Within PET-OMat-S (machine-learned potential), Mn$_5$FeSn$_2$ [Amm2] (-1.2% isotropic strain within the (010) plane) is found to have an energy relative to the unstrained structure of 3.136 meV atom⁻¹ and an avg. in-plane stress (+ = tension) of -3.064 GPa.
Within PBE+U, Mg$_{16}$Eu$_2$Pt$_7$ [Cmmm] is found to have a V/N of 21.3 A^3/atom.
Within PBE, tau-Ti$_2$Co$_{21}$B$_6$ is found to have a largest local magnetic moment (spin contribution) of 1.590 μ_B.
Within PBEsol, TaNbN2 [P-6m2] is found to have a V/N of 10.6 A^3/atom.
Within HSE06@PBE, ordered Sn$_{1.5}$Ge$_{1.5}$N$_4$ [C2] (+0.5% strain applied along the [100] axis) is found to have a computed direct band gap of 1.875 eV.
matlockite-type BaFCl was studied in r2SCAN, where its lowest zone-centre optic mode frequency (negative when imaginary) equals 82.51 cm⁻¹.
Within LDA, ordered In$_{1.5}$Al$_{0.5}$O$_3$ [R3] is found to have a computed direct band gap of 1.872 eV.
PdPtGeSi [Pm] (+2% isotropic strain within the (001) plane) was studied in PBE, where its density of electronic states g(E) within roughly 0.2 eV on either side of the Fermi level equals 0.239 states/eV per atom.
Within PBE, M-yttrium tantalate is found to have a density of 7.362 g cm⁻³, a nearest-neighbor distance averaged over all atoms of 1.976 angstrom, a unit cell dimension a of 7.029 angstrom, a length of lattice vector b of 11.07 angstrom, a c of 5.095 angstrom and an angle β between the conventional lattice vectors a and c of 130.6 deg. In experiments on YTaO4 (C2/c), b = 10.931 Å (powder X-ray diffraction, on the paper's own axes). In experiments on YTaO4 (phase not stated), the density is 7.5 g/cm³ (Nb-activated phosphor).
Within PBEsol, TaW$_7$ [P2/m] (-0.75% strain applied along the [001] axis) is found to have a V/N of 15.8 A^3/atom.
Within GFN1-xTB (tight binding), Si (silicon) [C2/m] (+1.6% isotropic strain within the (001) plane) is found to have a lowest zone-centre optic mode frequency (negative when imaginary) of 90.79 cm⁻¹.
ordered In$_{0.5}$Ga$_{0.5}$P$_{0.5}$As$_{0.5}$ [R3m] was studied in PBE (remark: doubtful: it includes the strain energy of another functional's geometry), where its formation enthalpy equals -0.29 eV per atom.
Within PBEsol, CsSbP$_2$ [Fd$\bar{3}$m] is found to have a formation enthalpy of 0.52 eV per atom.
Within SevenNet-0 (machine-learned potential), ordered NiSi$_{0.125}$Ge$_{0.875}$ [Pm] is found to have a Voigt–Reuss–Hill shear modulus of 31.35 GPa and a Hill-averaged Young's modulus of 87.33 GPa.
Within vdW-DF-C09, In3AlP2As2 [Cm] (-2% biaxial strain in the (001) plane) is found to have an electron effective mass m* of 0.07 m₀.
Within LAK, PbTi$_2$SnO$_6$ [P4/mmm] is found to have a computed direct band gap of 1.690 eV.
ZrN (zirconium nitride) [P6$_3$/mmc] (-3% strain applied along the [1$\bar{1}$00] axis) was studied in PW91 (remark: doubtful), where its mean carrier speed at the Fermi energy equals 4.704 10⁵ m/s.
Within PBE, reidite (ZrSiO4) [I41/a] (-1% biaxial strain in the (001) plane) is found to have a V/N of 10.0 A^3/atom. When unstrained ZrSiO4 (I41/a) is measured, the volume is 9.81 Å³/atom (diffraction).
Within PBEsol, ordered ScGa$_{0.5}$Al$_{0.5}$O$_3$ [P$\bar{6}$m2] is found to have a hole effective mass (harmonic mean over directions) of 1.097 m₀.
vacancy-ordered double perovskite cesium hexachloropalladate(IV) (in the Cs$_2$PdBr$_6$ lattice) was studied in PBEsol (remark: without LO-TO splitting), where its top zone-centre optical mode equals 335 cm⁻¹. Experiment gives unstrained Cs2PdCl6 (Fm-3m) a highest zone-centre phonon of 338 cm⁻¹ (powder, far-infrared ATR peak).
RuCoNiSi$_6$ [P3m1] was studied in r2SCAN+rVV10, where its V/N equals 13.4 A^3/atom.
D019 Fe3Sn [P63/mmc] (+1% biaxial strain in the (0001) plane) was studied in PBE, where its V/N equals 14.1 A^3/atom. As measured, unstrained Fe3Sn (P63/mmc) has a volume of 13.98 Å³/atom (diffraction).
Within revPBE, RbAlPBr [Cc] is found to have a formation enthalpy of -0.89 eV per atom.
Li2BiCl5 [I4/m] was studied in SevenNet-l3i5+D3(BJ) (machine-learned potential), where its Voigt–Reuss–Hill shear modulus equals 10.33 GPa, its Hill-averaged Young's modulus equals 26.77 GPa, its elastic stiffness constant C$_{11}$ equals 39.80 GPa, its elastic stiffness constant C$_{12}$ equals 7.67 GPa, its elastic stiffness constant C$_{13}$ equals 8.36 GPa and its elastic stiffness constant C$_{33}$ equals 77.08 GPa.